First-principles data

When CoSi (P213) is measured, the highest zone-centre phonon is 423.4 cm⁻¹ (B20 cubic, single crystal, 40 K, inelastic neutron scattering). At the rev-vdW-DF2 level, B20 CoSi (remark: without LO-TO splitting) shows an ω_max(Γ) of 428 cm⁻¹.
At the PBE level, Al1 N2 Sc1 (space group R-3m) (+2% biaxial strain in the (11-20) plane) (remark: without LO-TO splitting) shows an ω_max(Γ) of 643 cm⁻¹.
At the MACE-MPA-0 (machine-learned potential) level, W3Hf4MoSi8 (space group Pm) (remark: doubtful: it relaxed to a cell whose proportions differ from the given one's by over 8%; without LO-TO splitting) shows an ω_max(Γ) of 445 cm⁻¹.
In the lab, unstrained Ca1 O4 S1 (Cmcm) shows a highest zone-centre phonon of 1160 cm⁻¹ (Raman). According to PBE, Ca1 O4 S1 (space group F-43m) (+1% uniaxial strain along [001], other dimensions held) (remark: doubtful: differences from other cells or methods may come from unequal k-meshes, smearings or other settings; without LO-TO splitting) has an ω_max(Γ) of 1065 cm⁻¹.
According to MACE-MPA-0 (machine-learned potential), I2 Li4 Se2 Sr1 (space group P4/mmm) (remark: without LO-TO splitting) has an ω_max(Γ) of 403 cm⁻¹.
According to PBEsol, Pb3ZrTi2O9 (space group Cmmm) (remark: without LO-TO splitting) has an ω_max(Γ) of 797 cm⁻¹.
At the PBE level, CdAs2O6 (space group P-31m) (on the lattice of MnAs2O6) (remark: without LO-TO splitting) shows an ω_max(Γ) of 745 cm⁻¹.
At the r2SCAN level, B2 Fe1 (space group Pnma) (remark: without LO-TO splitting) shows an ω_max(Γ) of 951 cm⁻¹.
According to MACE-MPA-0 (machine-learned potential), La1 Na1 Se6 Ti2 (space group P4/mmm) (remark: without LO-TO splitting) has an ω_max(Γ) of 209 cm⁻¹.
As measured, Br1 Cu1 (F-43m) at ambient pressure has a highest zone-centre phonon of 135 cm⁻¹ (77 K, inelastic neutron scattering). According to PBE, Br1 Cu1 (space group Pa-3) (at 6 GPa) (remark: without LO-TO splitting) has an ω_max(Γ) of 224 cm⁻¹.
At the PET-OMAD-S (machine-learned potential) level, Al2 In1 (space group P-3m1) (remark: without LO-TO splitting) shows an ω_max(Γ) of 323 cm⁻¹.
At the PBE+D3(BJ) level, Cl4 Zr1 (space group C2/c) (on the lattice of TiCl4) (remark: without LO-TO splitting) shows an ω_max(Γ) of 396 cm⁻¹.
At the MACE-MPA-0 (machine-learned potential) level, BiPO2Se2 (space group Cmmm) (remark: without LO-TO splitting) shows an ω_max(Γ) of 643 cm⁻¹.
In experiments on unstrained Ag2O (Pn-3m), the highest zone-centre phonon is 540 cm⁻¹ (powder, 300 K, far-infrared absorption). According to PBEsol, cubic Ag2O (space group Pn-3m) (-1.6% biaxial strain in the (001) plane) (remark: without LO-TO splitting) has an ω_max(Γ) of 578 cm⁻¹.
At the PET-OMat-S (machine-learned potential) level, Cu7 Ni1 (space group Fm-3m) (remark: without LO-TO splitting) shows an ω_max(Γ) of 260 cm⁻¹.
According to PBEsol, a sheet of Pd5AlI2 (-1.5% uniaxial strain in its plane, at right angles to a shortest lattice vector) (remark: without LO-TO splitting) has an ω_max(Γ) of 263 cm⁻¹.
At the PET-OMat-S (machine-learned potential) level, AgIn (space group P-6m2) (+4.5% biaxial strain in the (0001) plane) (remark: without LO-TO splitting) shows an ω_max(Γ) of 138 cm⁻¹.
According to MACE-MPA-0 (machine-learned potential), O2 S1 V1 Zn1 (space group P4/mmm) (remark: without LO-TO splitting) has an ω_max(Γ) of 533 cm⁻¹.
At the MACE-MPA-0 (machine-learned potential) level, Hf3 S8 Ti1 (space group Pmm2) (remark: without LO-TO splitting) shows an ω_max(Γ) of 364 cm⁻¹.
According to r2SCAN+D3(BJ), hcp Cd (space group P63/mmc) (remark: without LO-TO splitting) has an ω_max(Γ) of 94 cm⁻¹.
At the SevenNet-0 (machine-learned potential) level, S1 Se1 Sn2 (space group P4/mmm) (remark: without LO-TO splitting) shows an ω_max(Γ) of 69 cm⁻¹.
According to PET-MAD-S 1.6+D3(BJ) (machine-learned potential), F8 P1 Ta1 (space group Cmmm) (remark: without LO-TO splitting) has an ω_max(Γ) of 688 cm⁻¹.
As measured, ZnF2 (P42/mnm) has a highest zone-centre phonon of 522 cm⁻¹ (rutile, single crystal, B2g, Raman). According to PBE+U, rutile ZnF2 (remark: without LO-TO splitting) has an ω_max(Γ) of 493 cm⁻¹.
As measured, unstrained Ba2MgWO6 (Fm-3m) has a highest zone-centre phonon of 812 cm⁻¹ (powder, Raman). At the PBE level, double perovskite Ba2MgWO6 (-4.5% uniaxial strain along [001], other dimensions held) (remark: without LO-TO splitting) shows an ω_max(Γ) of 831 cm⁻¹.
At the PET-OMAD-S (machine-learned potential) level, Cd2 Pb2 Se5 Sn1 (space group R3m) (remark: without LO-TO splitting) shows an ω_max(Γ) of 155 cm⁻¹.
At the PBE level, As1 Ga1 In1 P1 (space group R3m) (+1.5% biaxial strain in the (0001) plane) (remark: without LO-TO splitting) shows an ω_max(Γ) of 320 cm⁻¹.
At the PBEsol level, GaAlNP (space group P3m1) (-1% uniaxial strain along [11-20]) (remark: without LO-TO splitting) shows an ω_max(Γ) of 665 cm⁻¹.
Measurements on unstrained Cu2O (Pn-3m) find a highest zone-centre phonon of 79 meV (Γ4- (Γ15-) mode). At the rigid-ion Morse (force field) level, cuprite (Cu2O) (+4.5% shear strain between [001] and [110]) (remark: without LO-TO splitting) shows an ω_max(Γ) of 707 cm⁻¹.
At the r2SCAN level, Ba1 Hf3 O9 Sr2 (space group P-3m1) (remark: without LO-TO splitting) shows an ω_max(Γ) of 833 cm⁻¹.
At the LDA level, In1 Nb1 S4 (space group R-3m) (remark: without LO-TO splitting) shows an ω_max(Γ) of 379 cm⁻¹.
According to PET-OMat-S (machine-learned potential), Ge2 Te5 V2 (space group P-3m1) (remark: without LO-TO splitting) has an ω_max(Γ) of 197 cm⁻¹.
According to GFN1-xTB (tight binding), Ga4 N1 P3 (space group Amm2) (remark: without LO-TO splitting) has an ω_max(Γ) of 366 cm⁻¹.